DFT results

MnPtSe4 [C2/m], Cr substituting for Mn, 1 in 6 | vdW-DF2 (remark: not the ground state; doubtful: the moment doesn't fit the electron count, so bands are partly filled on this k-mesh) | computed E$_{LUMO}$ − E$_{HOMO}$ 0.000 eV
Mg$_2$Ni$_3$In(11-20) slab [P6$_3$/mmc, No. 194], 7.6 Å thick | HSE06 | workfunction 3.74 eV
CdSbO$_2$Cl(010) slab [P2$_1$/m, No. 11], 12.0 Å thick | LDA (remark: doubtful: it includes the strain energy of another functional's geometry) | surface energy 0.75 J/m^2
Hf$_9$In$_2$Al [P4/mmm, No. 123] | PBEsol | DOS near E$_F$ (about ±0.4 eV) 0.801 states/eV per atom
Ta3Al2C [P4132], Cl substituting for C, 1 in 4 | r2SCAN | a 7.139 Å | average bond length at the dopant site (6 nearest neighbors) 2.402 Å | per-atom volume change ΔV/V$_0$ 3.471 %
LiLuSTe [P3m1], As substituting for Te, 1 in 9 | vdW-DF-cx | computed maximum gap around the Fermi energy 1.519 eV | computed E$_{LUMO}$ − E$_{HOMO}$ 0.000 eV
ScPdAuCu [I-4m2, No. 119], substitutional Ag impurity at the Pd site, sublattice concentration 1/8 | HISS | DOS near E$_F$ (about ±0.4 eV) 0.305 states/eV per atom
Bi4Ge3O12 [I-43d], Si substituting for Bi, 1 in 8 | HSE06 | substitution energy E$_{sub}$ -0.95 eV
WMoS$_2$Te$_2$ [Pm, No. 6] | rVV10 | hole effective mass m$_h$* harmonically averaged over directions 1.131 m_e
Ag$_5$Al$_2$(110) slab [I4/mmm, No. 139], 8.7 Å thick | LDA | workfunction 4.45 eV
Y$_2$VAsO$_8$(100) slab [I-4m2, No. 119], 10.6 Å thick | rSCAN | ionization energy 7.74 eV
CrSiTe$_3$ [R-3, No. 148], substitutional Ge impurity at the Si site, sublattice concentration 1/6 | HSE06 | computed maximum gap around the Fermi energy 0.785 eV | computed E$_{LUMO}$ − E$_{HOMO}$ 0.785 eV | net μ$_{spin}$ per cell 18 Bohr magnetons | maximum site-projected spin moment 3.448 Bohr magnetons; vs lab value: undoped CrSiTe3 (layered rhombohedral R-3): band gap = 0.4 eV (single crystal, 300 K, UV-visible absorption)